{"formula": "InAl3P4", "sg": "R3m", "case": "Tl substituting for In, 1 in 4", "xc": "GW (G0W0 from PBEsol)", "calculated maximum bandgap in the neighbourhood of the Fermi energy [eV]": 1.568, "calculated energy gap between occupied and unoccupied states [eV]": 1.568}
{"formula": "TaRu₃IrCo₃", "sg": "P-4m2", "case": "neutral V_Ir defect, simulation box of 32 atoms", "xc": "HSE06", "average DOS within approximately ±0.4 eV of the Fermi level [states/eV per atom]": 0.707}
{"formula": "Li₂ZnSiS₄", "sg": "C2", "xc": "SevenNet-l3i5 (machine-learned potential)", "atomic volume [Å³/atom]": 19.8}
{"formula": "orthorhombic LaTaO₄", "case": "Pt_Ta defect, substituted fraction x = 1/4", "xc": "DD-r²SCANH", "remark": "doubtful", "calculated maximum bandgap in the neighbourhood of the Fermi energy [eV]": 2.335}
{"formula": "TaNb₂C₂", "sg": "R-3m", "xc": "PET-OMat-S (machine-learned potential)", "E_f [eV atom⁻¹]": -0.60}
{"formula": "HfZrVTeSe5", "sg": "P1", "xc": "HSE06+D3(BJ)", "calculated VBM–CBM gap [eV]": 0.00}
{"formula": "(110)-oriented Fr₂NaFeCl₆ surface", "sg": "Fm-3m", "case": "14.6 Å thin film", "xc": "r²SCAN", "specific surface energy [J/m²]": 0.24}
{"formula": "CaMo₆Te₆", "sg": "P-6", "case": "neutral Moᵢ defect, pure-element reservoirs, 26-atom supercell", "xc": "HSE06", "remark": "doubtful: it includes the strain energy of another functional's geometry", "formation enthalpy [eV]": 3.18}
{"formula": "CuBS₂", "sg": "I-42d", "case": "Ti_Cu defect, Ti doping level: 25%", "xc": "LDA", "remark": "doubtful: the moment doesn't fit the electron count, so bands are partly filled on this k-mesh", "calculated maximum bandgap in the neighbourhood of the Fermi energy [eV]": 1.022, "calculated energy gap between occupied and unoccupied states [eV]": 0.000, "measured": "undoped CuBS2 (I-42d): band gap 3.61 eV (powder, UV-Vis diffuse reflectance)"}
{"formula": "IrCoCuAl", "case": "(110) film, about 8 Å thick, with Ru for the outermost Al", "xc": "GGA-PBEsol", "workfunction [eV]": 5.19}
{"formula": "SrS3", "sg": "Aea2", "xc": "vdW-DF-cx", "calculated maximum bandgap in the neighbourhood of the Fermi energy [eV]": 1.034, "calculated energy gap between occupied and unoccupied states [eV]": 1.034}
{"formula": "kyanite (Al2SiO5)", "sg": "P-1", "case": "Be substituting for Si (site 1 of 2), 1 in 4", "xc": "GGA-PBEsol", "substitutional energy [eV]": 5.91}
{"formula": "CaY₂Cu", "sg": "P4/mmm", "xc": "HSE06", "average DOS within approximately ±0.4 eV of the Fermi level [states/eV per atom]": 0.764}
{"formula": "Al₂B₂N₃As", "sg": "Cm", "xc": "r²SCAN", "average DOS within approximately ±0.2 eV of the Fermi level [states/eV per atom]": 0.111}
{"formula": "(110)-oriented La₃Pd₂Au₃ surface", "sg": "Cmcm", "case": "7.7 Å thin film", "xc": "GGA-PBEsol", "specific surface energy [J/m²]": 1.19}
{"formula": "CrI3", "sg": "R-3", "case": "sheet, 2 layers", "xc": "MVS", "maximum atom-resolved spin moment [Bohr magnetons]": 3.336}
{"formula": "Rb₂BaSn₂Se₄", "sg": "C2/m", "xc": "GGA-PBEsol", "electron effective mass m* [m₀]": 0.29}
{"formula": "Hf₂CuGe", "case": "thin film exposing the (010) face, ≈8-Å-thick layer with the outermost Cu substituted by Au, indices in the ordered crystal's lattice basis", "xc": "r²SCAN", "workfunction [eV]": 4.23}
{"formula": "TiPtO₄", "sg": "I4₁md", "case": "P_O defect (next to 2 Pt and 1 Ti), substituted fraction x = 1/24", "xc": "r²SCAN", "net magnetic moment of the simulation cell (spin only) [Bohr magnetons]": 1, "maximum atom-resolved spin moment [Bohr magnetons]": 0.369}
{"formula": "BaRhCu₂", "sg": "R3m", "xc": "OFR2", "calculated VBM–CBM gap [eV]": 0.00}
{"formula": "CaP₃", "case": "thin film exposing the (110) face, ≈11 Å thick, P → Sb substitution at the outermost P sites", "xc": "r²SCAN", "calculated VBM–CBM gap [eV]": 0.00}
{"formula": "MgLaSn", "sg": "P-62m", "case": "Zr substituting for La, 1 in 9", "xc": "HSE12s", "average DOS within approximately ±0.4 eV of the Fermi level [states/eV per atom]": 0.674}
{"formula": "Pt₂CoRu₅Al₈", "sg": "I4/mmm", "xc": "PET-OMat-S (machine-learned potential)", "G_Hill [GPa]": 94.87, "polycrystalline Young's modulus (Hill) [GPa]": 243.8, "highest Gamma-point phonon wavenumber of the calculated cell [cm⁻¹]": 365.9, "mixing enthalpy with respect to P4/mmm PtCo₃Al₄ and P4/mmm PtRu₃Al₄ [meV atom⁻¹]": -9.561, "Poisson's ratio (Voigt–Reuss–Hill average)": 0.285, "polycrystalline longitudinal sound velocity [km s⁻¹]": 5.939}
{"formula": "TiNbTa₈Mo₂", "sg": "P-1", "xc": "HSE06", "average DOS within approximately ±0.4 eV of the Fermi level [states/eV per atom]": 0.838, "highest Gamma-point phonon wavenumber of the calculated cell [cm⁻¹]": 229.9, "mixing enthalpy with respect to C2/m NbTa₄Mo and C2/m TiTa₄Mo [meV atom⁻¹]": 1.297}
{"formula": "(010)-oriented SrZrSe₃ surface", "sg": "Pnma", "case": "7.9 Å thin film", "xc": "N12", "E_vac − E_VBM [eV]": 5.07}
{"formula": "(010)-oriented RbLiO surface", "sg": "Pnma", "case": "8.7 Å thin film", "xc": "GGA-PBEsol", "specific surface energy [J/m²]": 0.62}
{"formula": "Sn₅Ge₇", "sg": "P3", "case": "Mn_Sn defect (next to 1 Ge and 3 Sn), substituted fraction x = 1/15", "xc": "r²SCAN", "average DOS within approximately ±0.4 eV of the Fermi level [states/eV per atom]": 0.155, "near-EF spin polarization [%]": 13.54, "net magnetic moment of the simulation cell (spin only) [Bohr magnetons]": 3.991, "maximum atom-resolved spin moment [Bohr magnetons]": 4.006}
{"formula": "α-HgS", "case": "Cr_Hg defect, substituted fraction x = 1/12", "xc": "TASK", "net magnetic moment of the simulation cell (spin only) [Bohr magnetons]": 4, "maximum atom-resolved spin moment [Bohr magnetons]": 3.541}
{"formula": "CaFeTaO5", "sg": "C2/c", "case": "neutral O vacancy (site 1 of 3), 32-atom cell", "xc": "GGA-PBEsol", "remark": "doubtful", "net magnetic moment of the simulation cell (spin only) [Bohr magnetons]": 0.107, "maximum atom-resolved spin moment [Bohr magnetons]": 3.655}
{"formula": "Hf₂BiSb₅", "sg": "Cm", "xc": "SCAN", "remark": "doubtful: it includes the strain energy of another functional's geometry", "mixing enthalpy with respect to Cmcm HfBi₃ and Cmcm HfSb₃ [meV atom⁻¹]": 11.71}
{"formula": "In₃Te₄", "sg": "R-3m", "xc": "r²SCAN", "average DOS within approximately ±0.4 eV of the Fermi level [states/eV per atom]": 0.204}
{"formula": "MoCo2", "sg": "Cmcm", "case": "(001) surface, 8.2 Å film", "xc": "GGA-PBEsol", "magnetic moment per atom [μB per atom]": 0.25}